DFT results

At the r²SCAN+D3 level, ilmenite FeTiO3 in R-3 shows a single-crystal elastic constant C33 of 267 GPa, a single-crystal elastic constant C44 of 60.2 GPa and a single-crystal elastic constant C66 of 90.4 GPa.
Experiment gives Pd (Fm-3m) a C44 of 71.6 GPa (fcc). At the MS2 level, face-centered cubic Pd shows a single-crystal elastic constant C33 of 260 GPa, a single-crystal elastic constant C44 of 84.0 GPa and a single-crystal elastic constant C66 of 84.0 GPa.
As measured, LaB6 (Pm-3m) has a C44 of 90.1 GPa (single crystal, 300 K, sound velocity). At the r²SCAN+D4 level, LaB$_{6}$ in Pm-3m, no. 221 shows a single-crystal elastic constant C33 of 502 GPa, a single-crystal elastic constant C44 of 100 GPa and a single-crystal elastic constant C66 of 100 GPa.
According to MS2, K2Hg(CN)4 in Fd-3m has a single-crystal elastic constant C33 of 22.1 GPa, a single-crystal elastic constant C44 of 2.5 GPa and a single-crystal elastic constant C66 of 2.5 GPa.
According to revPBE+D3, MnWO₄ (manganese tungstate) in P2/c (remark: D3 may have made this false) has a single-crystal elastic constant C33 of 258 GPa, a single-crystal elastic constant C44 of 64.9 GPa and a single-crystal elastic constant C66 of 38.1 GPa.
At the DFT-PBE level, Ta$_{2}$AlC MAX phase shows a single-crystal elastic constant C33 of 326 GPa, a single-crystal elastic constant C44 of 151 GPa and a single-crystal elastic constant C66 of 113 GPa.
As measured, Ni3Al (Pm-3m) has a C44 of 125 GPa (quoted from Yoo). At the DFT-HSE06 level, L12 Ni$_{3}$Al shows a single-crystal elastic constant C33 of 242 GPa, a single-crystal elastic constant C44 of 140 GPa and a single-crystal elastic constant C66 of 140 GPa.
Measurements on InAs (F-43m) find a C44 of 39.6 GPa. According to optB88-vdW, zinc-blende InAs in F-43m, no. 216 has a single-crystal elastic constant C33 of 70.9 GPa, a single-crystal elastic constant C44 of 33.1 GPa and a single-crystal elastic constant C66 of 33.1 GPa.